Calculated properties

formula, symmetry, case, functional, remark, result, lab value
BaSrCuAg, F-43m, -, WC, without LO-TO splitting, top zone-centre optical mode 115 cm^-1, -
IrSiSe, P21/c, -, LDA, -, theoretical bandgap energy 0.9 eV, -
Li3Tl2Br5, C2/m, -, r²SCAN, -, average volume per atom 28 Å3/atom, -
MgTiIrIn, F-43m, -, PET-OMAD-S (machine-learned potential), -, B_0 144 GPa, -
HfZrLiZn, P4mm, -, PBEsol, -, electronic density of states near the Fermi level (within about 0.2 eV) 0.945 states/eV per atom; avg. Fermi velocity v_F 2.464 10⁵ m/s; G_H 31.32 GPa; modulus of elasticity (Hill average) 83.95 GPa; elastic constant C11 109.6 GPa; elastic constant C12 82.30 GPa, -
CaZn3Ge, P4mm, -, PET-OMat-S (machine-learned potential), without LO-TO splitting, top zone-centre optical mode 216 cm^-1, -
HfMnCu3Zn, R3m, -, HSE06, not the ground state, average volume per atom 15 Å3/atom, -
Pb3CdSeTe3, Amm2, -, HLE16, -, harmonic average of the effective mass of holes over crystal directions 0.256 m_e, -
MnNi3Ga2, P-3m1, +0.75% biaxial strain in the (0001) plane, LDA, -, magnetic moment per atom 0.6 μB per atom, -
Pt2AgGa, Fmmm, -, r2SCAN+D3(BJ)-ATM, -, electronic density of states near the Fermi level (within about 0.4 eV) 0.245 states/eV per atom, -
Ca2OsO6, P-3, -, r2SCAN+D3(BJ), -, average volume per atom 11 Å3/atom, -
LaAuSb, P3m1, -, rev-vdW-DF2, -, average volume per atom 27 Å3/atom, "LaAuSb (P63/mmc): volume = 26.13 Å³/atom (295 K, diffraction)"
Pb2IrRhN2, Pmmm, -, HISS, -, electronic density of states near the Fermi level (within about 0.2 eV) 0.294 states/eV per atom, -
BaPdAlGa, R3m, -, PBEsol, -, formation energy per atom -0.5 eV/atom, -
L10 AuCu, P4/mmm, +2% uniaxial strain along [110], HSEsol, doubtful: it relaxed to a cell whose proportions differ from the given one's by over 8%, theoretical bandgap energy 0.0 eV, -
MgCd2ZnO4, Pmm2, -, PET-MAD-S 1.6+D3(BJ) (machine-learned potential), -, G_H 25.87 GPa; modulus of elasticity (Hill average) 72.51 GPa; VRH Poisson's ratio 0.401; longitudinal wave velocity of the polycrystalline aggregate 5.232 km s⁻¹; polycrystalline transverse sound velocity 2.124 km s⁻¹; θ_D from the mean sound velocity 299.2 K, -